Calculated properties

[PET-OMAD-S (machine-learned potential)] ordered NaBr0.25Cl0.75 in Pm-3m, #221: shear modulus (Hill average) = 14.54 GPa, Young's modulus (Hill average) = 36.36 GPa, highest zone-centre vibration of the computed cell = 195.0 cm⁻¹, energy of mixing from NaCl and NaBr in the Fm-3m structure = 8.963 meV/atom, Poisson's ratio (Hill average) = 0.250, longitudinal speed of sound in a polycrystal = 4.184 km/s
[PBEsol] c-boron nitride, -2% isotropic strain within the (110) plane (remark: without LO-TO splitting): top optical phonon = 1122 cm-1; vs experimental value: unstrained BN (zinc blende (cubic), F-43m): highest zone-centre phonon 1056 cm⁻¹ (Raman scattering)
[PBEsol] Zn3La in Pm-3m, #221: density = 6.632 g/cm³, mean distance to the nearest neighbour = 3.095 Å, lattice constant a = 4.378 Å, mean distance from the Zn site to its 12 nearest neighbours = 3.095 Å
[PBEsol] RhAl2Cu3O6 in C2/m, #12: bulk modulus = 182 GPa
[PBEsol] Zr2CN in P4/mmm, 1 + 1 superlattice: resistivity times mean free path, ρλ (along c) = 10.56 10⁻¹⁶ Ω m²
[PBEsol] Zr2TiC3 in P-3m1: resistivity times mean free path, ρλ (along c) = 27.09 10⁻¹⁶ Ω m²
[PET-OMAD-S (machine-learned potential)] Ga2BP3 in P3m1, #156: volume = 17.1 Å³/atom
[PET-MAD-S 1.6 (machine-learned potential)] GaBP2 in R3m, #160, uniaxial [11-20] strain of +4.5%: energy relative to the unstrained cell = 16.84 meV/atom, uniaxial stress, positive in tension = 7.500 GPa
[TPSS] B1 tantalum(IV) carbide, at p = 2.5 GPa: density of states within about 0.2 eV of the Fermi level = 0.312 states/eV per atom, mean Fermi velocity = 9.649 10⁵ m/s
[PET-OMat-S (machine-learned potential)] NaTl-type lithium aluminide: volume = 15.9 Å³/atom
[PBE] fcc aluminium, uniaxial [001] strain of -2% (remark: doubtful): energy relative to the unstrained cell = 2.628 meV/atom
[LDA] inverse perovskite AlSc3C: density of states within about 0.2 eV of the Fermi level = 0.250 states/eV per atom